DFT results

| Formula | Symmetry | System | Method | Remark | Result | observed |
|---|---|---|---|---|---|---|
| tetragonal AlMg2AgTe4 | I-42m, no. 121 | under 1.5 GPa pressure | DFT-r2SCAN | - | ε(0) 8 | - |
| monoclinic ordered BeHg2Te0.5Se2.5 | Cm, no. 8 | (001) plane strained biaxially by -4.5% | DFT-r2SCAN | - | atomic volume 24 A^3/atom | - |
| cubic GaSe | Fm-3m, no. 225 | - | DFT-HSE06 | without LO-TO splitting | highest Γ-point phonon frequency 77 cm⁻¹ | GaSe (ε, P-6m2): highest zone-centre phonon 308 cm⁻¹ (298 K, A1' mode, Raman) |
| Sc4SbTe4 | C2/m | -1% uniaxial strain along [001] | DFT-r2SCAN | - | cell length a 13.81 angstrom; length of lattice vector b 4.148 angstrom; c 10.09 angstrom; ρ_calc 5.374 g/cm³; mean nearest-neighbour distance 2.910 angstrom; min. Te–1NN distance 2.896 angstrom | - |
| Ga3PBi2 | P3m1 | - | PET-OMAD-S (machine-learned potential) | without LO-TO splitting | highest Γ-point phonon frequency 321 cm⁻¹ | - |
| orthorhombic MoYO3 | Pnma, no. 62 | +1.2% [001] uniaxial strain | DFT-r2SCAN | not the ground state | largest local spin magnetic moment μ_spin 1.918 μB; strain-induced change in total energy 0.830 meV atom⁻¹; uniaxial stress σ (positive in tension) 1.834 GPa | - |
| monoclinic ZrCu2S3 | C2/m, no. 12 | - | AM05 | doubtful: it includes the strain energy of another functional's geometry | ΔEf -0.8 eV per atom | - |
| trigonal Ca3Se2Te | P-3m1, no. 164 | - | DFT-r2SCAN | - | c13 30.08 GPa; c33 82.01 GPa; c44 38.23 GPa; Hill-averaged Poisson ratio 0.223; longitudinal wave speed cL in a polycrystal 4.768 km/s; transverse elastic wave velocity in the polycrystal 2.848 km/s | - |
| rhombohedral SnAg5 | R32, no. 155 | (10-10) plane strained biaxially by +1.2% | DFT-PBEsol | - | atomic volume 18 A^3/atom | - |
| tetragonal RuFe2Mn | I4/mmm, no. 139 | - | DFT-PBEsol | - | density of electronic states g(E) within roughly 0.2 eV on either side of the Fermi level 1.498 states/eV per atom; mean Fermi speed 3.398 10⁵ m/s; Voigt–Reuss–Hill shear modulus 165.1 GPa; Hill Young's modulus EH 422.6 GPa; c11 448.8 GPa; c12 260.1 GPa | - |
| cubic perovskite TaKO3 | - | +2% [111] uniaxial strain | DFT-r2SCAN | without LO-TO splitting | highest Γ-point phonon frequency 535 cm⁻¹ | unstrained TaKO3 (Pm-3m): highest zone-centre phonon 546 cm⁻¹ (single crystal, 300 K, hyper-Raman scattering) |
| hexagonal Rh5Pt | P-62m, no. 189 | - | DFT-PBEsol | - | density of electronic states g(E) within roughly 0.2 eV on either side of the Fermi level 1.750 states/eV per atom; Voigt–Reuss–Hill shear modulus 110.5 GPa; Hill Young's modulus EH 294.3 GPa; c11 474.9 GPa; c12 183.2 GPa; c13 213.2 GPa | - |